Calculated properties

B4 magnesium monosulfide, biaxial ε$_{∥}$ = +1.6%, (0001) plane by GGA-PBE -> V/N 23.4 Å³/atom; vs expt.: unstrained MgS (Fm-3m): volume 17.61 Å³/atom (diffraction)